We ran rSCAN on InAlSb2 [P3m1] and found that its volume is 32 Å³ per atom.
We ran DFT-PBEsol on Sn3Si3C2Ge4 [Pmm2] and found that its volume is 20 Å³ per atom.
When Ta3Nb3Ge2 [R32] (-0.75% uniaxial strain along [0001]) is calculated with PET-OMAD-S (machine-learned potential), the volume is 17 Å³ per atom.
We ran DFT-PBE on antiferrodistortive strontium titanium trioxide and found that its volume is 12 Å³ per atom. Experimentally, it has a volume of 11.84 Å³/atom (diffraction).
We ran PBE+U on AgCoVF6 [Cmm2] and found that its volume is 14 Å³ per atom.
We ran MEAM (force field) on MoPt2 [Immm] (-1.2% biaxial strain in the (001) plane) and found that its volume is 15 Å³ per atom. As measured, unstrained MoPt2 (Immm) has a volume of 14.77 Å³/atom (diffraction).
We ran SevenNet-0 (machine-learned potential) on AlTaS4 [Cmmm] and found that its volume is 20 Å³ per atom.
We ran r²SCAN+SOC on InBSb2 [P3m1] (at 4.5 GPa) and found that its volume is 24 Å³ per atom.